Simulation summary

Within DFT (r2SCAN), CdLi2Ge in F-43m is found to have an enthalpy of formation of -0.32 eV atom⁻¹.
Ge2TaO6 in P-31m was studied in DFT (r2SCAN), where its enthalpy of formation equals -2.09 eV atom⁻¹.
Ni3(PO4)2 in P21/c was studied in DFT (r2SCAN), where its computed energy gap equals 2.10 eV. In experiments on Ni3(PO4)2 (P21/c), the band gap is 4.74 eV (powder, diffuse reflectance).
Within DFT (r2SCAN), Al8Fe2Cr2Nd in Fmmm is found to have an enthalpy of formation of -0.30 eV atom⁻¹.
Within PBEsol+DMFT at 600 K with a fixed double counting, paramagnetic, ZnPd2Ti in Fm-3m (double counting: fixed, bands: pbesol, kelvin: 600) is found to have a paramagnetic DMFT band gap of 0.0 eV, a DMFT mass renormalization of 1.19, a Sommerfeld coefficient γ per formula unit from DMFT of 8.2 mJ/(mol K²), a largest screened local moment along one axis from paramagnetic DMFT of 0.28 Bohr magnetons and a maximum DMFT instantaneous local moment √⟨m_z²⟩ of 1.64 Bohr magnetons.
Within DFT (r2SCAN), Ba2Ge17 in Fd-3m is found to have an atomic volume of 26.4 A^3/atom.
Within r2SCAN+rVV10, ZrSiSe4 in Cmcm is found to have a crystal density of 4.82 g/cm^3, a decomposition energy ΔE_d (compound minus competing phases) of 177 meV/atom, a cohesive energy of 4.46 eV atom⁻¹ and a D(E_F) of 0.17 per eV per atom.
Within DFT (r2SCAN), Y3CrN5 in P4/nmm (no spin) is found to have a computed direct gap E_g^dir of 1.20 eV.
triiron tetraselenide in C2/m was studied in DFT (r2SCAN), where its highest magnetic moment on any atom equals 3.27 Bohr magnetons, its μ_0M_s equals 0.00 T, its Fermi-level spin polarization magnitude equals 0.00 % and its FM stabilisation energy against the most favourable competing order equals -162 meV per magnetic atom. Measurements on it find an ordered moment of 2.27 μB (monoclinic, pseudo NiAs type, powder, for Fe, 4.2 K, Fe(2) site, 4(i), neutron diffraction) and a saturation magnetisation of 0.101 T (monoclinic, NiAs type with ordered vacancies, single crystal, 90 K, torque).
Li8GeO3N2 in I-4m2 was studied in hybrid DFT (HSE06), where its computed energy gap equals 3.86 eV.
CaPb(CO3)2 in P-1 was studied in DFT (r2SCAN), where its total magnetic moment per atom equals 0.00 μ_B/atom.
ScTi4CoPd14 in P4/mmm was studied in DFT (PBEsol) (remark: the magnetic order is undecided), where its total magnetic moment per atom equals 0.06 μ_B/atom.
Within DFT (r2SCAN), Gd3RuO6 in Ia-3 is found to have a K_0 of 151 GPa.
Within DFT (r2SCAN), MoTe in C2/m is found to have an enthalpy of formation of -0.28 eV atom⁻¹.
Within hybrid DFT (HSE06), Al6GaIn5O18 in P-31m is found to have a crystal density of 5.73 g/cm^3 and a decomposition energy ΔE_d (compound minus competing phases) of 40 meV/atom.
GaCoBiO6 in P321 was studied in r2SCAN+U+rVV10, where its decomposition energy ΔE_d (compound minus competing phases) equals 69 meV/atom.
Sc3PbB in Pm-3m was studied in DFT (r2SCAN), where its computed energy gap equals 0.00 eV.
Ti3VN4 in Pm-3m was studied in DFT (PBEsol), where its K_0 equals 299 GPa.
Within hybrid DFT (HSE06), KNa2LiGe2Si2 in Pnma is found to have a computed energy gap of 1.50 eV.
Nb2Ta9MnS6 in Pma2 was studied in r2SCAN+rVV10, where its atomic volume equals 17.1 A^3/atom.
Within DFT (r2SCAN), Mo2Cu2O5 in R-3m is found to have a crystal density of 6.45 g/cm^3, a decomposition energy ΔE_d (compound minus competing phases) of 290 meV/atom, a cohesive energy of 5.05 eV atom⁻¹ and a D(E_F) of 0.36 per eV per atom.
Fe4Ti6GeC6As in Pmm2 was studied in DFT (r2SCAN), where its crystal density equals 6.05 g/cm^3, its decomposition energy ΔE_d (compound minus competing phases) equals 92 meV/atom, its cohesive energy equals 6.10 eV atom⁻¹ and its D(E_F) equals 0.26 per eV per atom.
Ni2LuO4 in Fd-3m was studied in DFT (r2SCAN), where its enthalpy of formation equals -1.96 eV atom⁻¹.
Within DFT (r2SCAN), Pd20Te7 in R-3 is found to have an occupied Pd d-band center of -2.80 eV.